First-principles data

We ran r2SCAN meta-GGA on Sc4TaN5 (R-3m) and found that its E_form is -2.01 eV per atom. When monoclinic SrCa₂SnS₄ (#10) is calculated with DFT (PBEsol), the calculated density is 3.59 g/cc. When Nd2O2(CN2) (P-3m1) is calculated with r2SCAN+rVV10, the calculated density is 5.49 g/cc and the energy relative to competing phases is -54 meV/atom. We ran r2SCAN+U on cubic K₂HgCrF₆ (#225) and found that its theoretical lowest direct bandgap is 2.57 eV. We ran r2SCAN+rVV10 on orthorhombic AgBiSBr₂ (#63) and found that its calculated density is 6.54 g/cc, its energy relative to competing phases is -3 meV/atom and its atomization energy per atom is 2.92 eV per atom. We ran HSE06 hybrid DFT on trigonal Mg₂ZnP₂ (#164) and found that its theoretical lowest direct bandgap is 2.37 eV. We ran r2SCAN meta-GGA on Ba2PtN2 (I4/mmm) and found that its total magnetic moment per atom is 0.00 μB per atom. When monoclinic CsNaBa₂I₄ (#14) is calculated with HSE06 hybrid DFT, the theoretical lowest direct bandgap is 0.93 eV and the theoretical fundamental gap including spin–orbit effects is 0.80 eV. We ran r2SCAN meta-GGA on monoclinic Ti₃CN (#12) and found that its calculated density is 4.82 g/cc, its atomization energy per atom is 6.61 eV per atom and its density of states at the Fermi level is 0.34 per eV per atom. When Sr(N3)2 (I422) is calculated with r2SCAN+rVV10, the E_form is -0.27 eV per atom. Experiment gives Sr(N3)2 (Fddd) a formation enthalpy of 7.193 kJ/mol (thermochemical measurement). We ran r2SCAN meta-GGA on tetragonal SrRh₂H₇ (#139) (without spin polarization) and found that its calculated density is 4.92 g/cc, its atomization energy per atom is 3.09 eV per atom and its density of states at the Fermi level is 0.14 per eV per atom. When trigonal K₂Sr₃O₄ (#164) is calculated with r2SCAN meta-GGA, the total magnetic moment per atom is 0.00 μB per atom. We ran r2SCAN+rVV10 on tetragonal cesium telluride (#136) and found that its E_form is -1.09 eV per atom. Experiment gives Cs2Te (Pnma) a formation enthalpy of -363 kJ/mol, or -1.254 eV per atom (at 298.15 K, by solution calorimetry). When cubic Ti₆IrCu (#200) is calculated with r2SCAN meta-GGA, the total magnetic moment per atom is 0.00 μB per atom. When RhCuAl (P4mm) is calculated with r2SCAN meta-GGA, the calculated density is 8.43 g/cc, the energy relative to competing phases is 75 meV/atom, the atomization energy per atom is 5.01 eV per atom and the density of states at the Fermi level is 0.34 per eV per atom. When trigonal LaGaGe (#156) is calculated with r2SCAN meta-GGA, the E_form is -0.86 eV per atom.